First-principles data

With DFT (r2SCAN), we obtain for Sc16AuGe11 (P-4) a cell volume per atom of 20.2 Å³/atom. With r2SCAN+rVV10, we obtain for Tl2GaAlTe4 (I-42m) a cell volume per atom of 30.9 Å³/atom. Calculations on the (203̄) facet of Sb₄As₂Se₃ (C2/m) with r2SCAN+rVV10 yield a specific surface energy of 0.29 J/m2. Calculations on the (001) facet of Cu₆SnWS₈ (P4̄m2) with DFT (r2SCAN) yield a specific surface energy of 0.39 J/m2. Calculations on ScPaS4 (C2/m) with hybrid DFT (HSE06) yield a calculated band gap of 2.35 eV. With r2SCAN+rVV10, we obtain for GaAlS₃ (P3c1) a cell volume per atom of 20.2 Å³/atom. In experiments on Ta5Ge3 (α, I4/mcm), the band gap is 0 eV (metallic, no gap). Calculations on Ta₅Ge₃ (P4mm) with DFT (r2SCAN) yield a calculated band gap of 0.00 eV. With DFT (r2SCAN), we obtain for Th₄N₅ (R3̄m) a shear modulus of 60 GPa and a Young's modulus of elasticity of 160 GPa. Experiment gives MnAlGe (P4/nmm) an ordered moment of 1.4 μB (powder, for Mn, neutron diffraction) and a saturation magnetisation of 0.369 T (tetragonal, single crystal, 298 K, magnetization curves). With revTPSS, we obtain for Cu2Sb-type MnAlGe (P4/nmm) a maximum magnetic moment on an individual atom of 2.00 μB, a saturation magnetic polarisation J_s of 0.54 T, an absolute value of the spin polarization at E_F of 22 % and a min(E_non-FM) − E_FM of 9 meV per magnetic atom. Calculations on Li₂Mg₃₀Zn₈O₃₉ (Pmm2) with DFT (r2SCAN) yield a ρ of 4.18 g/cm^3 and an atomization energy per atom of 4.85 eV per atom. With DFT (r2SCAN), we obtain for Ba₂Au₂Zn (Immm) a cell volume per atom of 29.8 Å³/atom. With DFT (r2SCAN), we obtain for Ba₃GeO₄ (R3m) a calculated direct gap E_g^dir of 2.60 eV. With hybrid DFT (HSE06), we obtain for B₂AsP (I4̄2d) a calculated direct gap E_g^dir of 2.05 eV. With hybrid DFT (HSE06), we obtain for K2W3S4 (Pm-3m) a calculated band gap of 0.00 eV. With hybrid DFT (HSE06), we obtain for CsKGe₂ (P23) a calculated band gap of 1.34 eV. Calculations on Rb₁₈Ti₄O₁₇ (P1̄) with DFT (r2SCAN) yield a magnetization M of 0.00 μB/atom. Calculations on GdBi6InGe4Te15 (P3) with r2SCAN+rVV10 yield a ρ of 7.13 g/cm^3, an energy relative to the most stable decomposition products of 54 meV/atom and an atomization energy per atom of 3.12 eV per atom. With rev-vdW-DF2, we obtain for the (201) facet of BiSn₅Se₆ (P2₁/m) (remark: perhaps lowered by a distortion) a specific surface energy of 0.38 J/m2. Calculations on NaCaGd₃Bi₂Te₂O₁₃ (C2/m) with hybrid DFT (HSE06) yield a calculated band gap of 1.89 eV. Calculations on GeOsSe (P2₁/c) with r2SCAN+rVV10 yield a ρ of 10.93 g/cm^3, an energy relative to the most stable decomposition products of 18 meV/atom and an atomization energy per atom of 5.28 eV per atom. With r2SCAN+rVV10, we obtain for RbZr2OTe2 (P4/mmm) a cell volume per atom of 26.8 Å³/atom. Calculations on Ni₃CoO₄ (Pm3̄m) with r2SCAN+U yield a shear modulus of 100 GPa and a Young's modulus of elasticity of 260 GPa. Calculations on Cd₂Zn₂TeSe₃ (C2) with r2SCAN+rVV10 yield a bulk modulus B of 57 GPa. In experiments on MnCoNiGa (F-43m), the saturation moment per atom is 1.117 μB (5 K, SQUID magnetometry). Calculations on MnCoNiGa (P4/nmm) with DFT (r2SCAN) yield a magnetization M of 1.25 μB/atom.